PET-OMat-S (machine-learned potential) run on In4PAsSb2 (space group I-42m) finished: volume per atom = 32.1 Å³/atom
SevenNet-0 (machine-learned potential) run on WCo2Ni (space group P4/mmm), -1.2% uniaxial strain along [001] finished: volume per atom = 11.8 Å³/atom
rev-vdW-DF2 run on Zr2Pt2Se7Te (space group P3m1) finished: volume per atom = 23.7 Å³/atom
rev-vdW-DF2 run on monoclinic W2NbSe6 (space group Cm) finished: volume per atom = 20.9 Å³/atom
HISS run on BeSnPSb (space group Cc) finished: volume per atom = 23.2 Å³/atom
r2SCAN meta-GGA run on monoclinic In3AlP4 (space group Cm) finished: volume per atom = 24.3 Å³/atom
rVV10 run on triclinic C38H40Cl6N6O2S2 (space group P-1), at 2 GPa finished: volume per atom = 9.5 Å³/atom [expt.: C38H40Cl6N6O2S2 (P-1) at ambient pressure: volume = 11.05 Å³/atom (173 K, diffraction)]
BEEF-vdW run on monoclinic CoCu6Al7 (space group P2/m) finished: volume per atom = 13.2 Å³/atom
HSE06 hybrid DFT run on cubic Rb3TaTe4 (space group I-43m) finished: volume per atom = 44.3 Å³/atom
HSE06 hybrid DFT run on Pd2Si (space group P-62m), -2% biaxial strain in the (10-10) plane finished: volume per atom = 13.8 Å³/atom [expt.: unstrained Pd2Si (P-62m): volume = 13.94 Å³/atom (diffraction)]
HISS run on monoclinic Ba2MnP2O8 (space group C2/m) finished: volume per atom = 16.4 Å³/atom [expt.: Ba2MnP2O8 (P21/c): volume = 14.89 Å³/atom (diffraction)]
r2SCAN meta-GGA run on Rb2AuCuSe2 (space group C2/m) finished: volume per atom = 34.4 Å³/atom
HSE06+D3 run on trigonal Al6Se5S (space group P3m1) finished: volume per atom = 24.7 Å³/atom
r2SCAN meta-GGA run on HfCuF6 (space group R-3) finished: volume per atom = 13.8 Å³/atom
MACE-MPA-0 (machine-learned potential) run on perovskite magnesium metagermanate finished: volume per atom = 9.5 Å³/atom [expt.: MgGeO3 (C2/c): volume = 10.88 Å³/atom (293 K, diffraction)]
r2SCAN meta-GGA run on wurtzite lithium bromide (space group P6_3mc), at 1.5 GPa finished: volume per atom = 23.8 Å³/atom [expt.: LiBr (Fm-3m) at ambient pressure: volume = 20.81 Å³/atom (diffraction)]
r2SCAN meta-GGA run on orthorhombic Zn3HgSe4 (space group Pmm2), Pm order finished: volume per atom = 24.3 Å³/atom
MACE-MPA-0 (machine-learned potential) run on hexagonal PrPtPdIn (space group P6_3mc) finished: volume per atom = 22.0 Å³/atom
DFT-LDA run on orthorhombic chromium antimonate (CrSbO4) (space group Cmmm) finished: volume per atom = 10.7 Å³/atom
PET-OMat-S (machine-learned potential) run on tetragonal LiCa2RuO6 (space group I4/m) finished: volume per atom = 11.3 Å³/atom
SG4 run on orthorhombic RuNiCu5Al (space group Pmm2) finished: volume per atom = 11.8 Å³/atom
GGA-PBEsol run on rhombohedral MgZnSSe (space group R3m) finished: volume per atom = 22.5 Å³/atom
r2SCAN meta-GGA run on tetragonal Ce3Ni2B2N3 (space group I4/mmm), +1% biaxial strain in the (001) plane finished: volume per atom = 13.0 Å³/atom [expt.: unstrained Ce3Ni2B2N3 (I4/mmm): volume = 13.01 Å³/atom (diffraction)]
GGA-PBEsol run on hexagonal Zr4SnC2Se (space group P-6m2), -1.5% biaxial strain in the (0001) plane finished: volume per atom = 16.5 Å³/atom
GGA-PBEsol run on SnGe2SiS8 (space group P-4) finished: volume per atom = 24.1 Å³/atom
r2SCAN meta-GGA run on rhombohedral Y6UO12 (space group R-3) finished: volume per atom = 14.1 Å³/atom
rev-vdW-DF2 run on triclinic C10H4Cl5NO2S (space group P-1), -3% uniaxial strain along [001] finished: volume per atom = 14.9 Å³/atom [expt.: unstrained C10H4Cl5NO2S (P-1): volume = 15.86 Å³/atom (294 K, diffraction)]
r2SCAN+D3(BJ) run on rhombohedral Ag6AsPS6 (space group R3), at 0.5 GPa finished: volume per atom = 20.3 Å³/atom
GGA-PBEsol run on monoclinic Ni2CuSe6 (space group C2/m), +1% uniaxial strain along [010] (remark: doubtful: the k-mesh, or the interpolation on it, may be too coarse) finished: volume per atom = 17.4 Å³/atom
PET-MAD-S 1.6+D3(BJ) (machine-learned potential) run on rhombohedral CdHg3S4 (space group R3m) finished: volume per atom = 25.5 Å³/atom
CHGNet 0.3.0+D3(BJ) (machine-learned potential) run on trigonal Ga3AlTeSe3 (space group P3m1), +1.5% biaxial strain in the (0001) plane finished: volume per atom = 25.4 Å³/atom
rVV10 run on cubic Pu4BiP3 (space group Pm-3m) finished: volume per atom = 26.4 Å³/atom